DFT results

formula & space group & functional & result & expt. \\
\hline
K2ReI6 & Fm-3m & PBE & magnetization M 0.00 Bohr magnetons per atom & - \\
intermetallic NiBe$_{2}$ & P6$_{4}$22, #181 & r2SCAN & theoretical band gap 0.00 eV & - \\
terbium chromium oxide (TbCrO$_{4}$) & P2$_{1}$/c, #14 & r2SCAN+U & volume 12.4 Å^3/atom & TbCrO4 (I41/amd): volume = 13.48 Å³/atom (diffraction) \\
LiPbBr3 & R3c & r2SCAN & formation energy -1.32 eV per atom & - \\
strontium zirconium chloride (Sr$_{2}$ZrCl$_{8}$) & C2/c, #15 & r2SCAN+rVV10 & formation energy -2.54 eV per atom & - \\
intermetallic K$_{3}$PdBi & Cmcm, #63 & r2SCAN & magnetization M 0.00 Bohr magnetons per atom & - \\
RbCdZrF7 & Cmcm & PBE0 & magnetization M 0.00 Bohr magnetons per atom & - \\
RbMn2PTe & I4mm & a learned potential, which relaxed it where DFT didn't & relaxed volume (MLIP only) 27.33 Å^3/atom; energy of formation from structural optimisation using only a machine-learning force field -0.653 eV per atom; MLIP hull distance at the MLIP-optimized geometry 151 meV/atom & - \\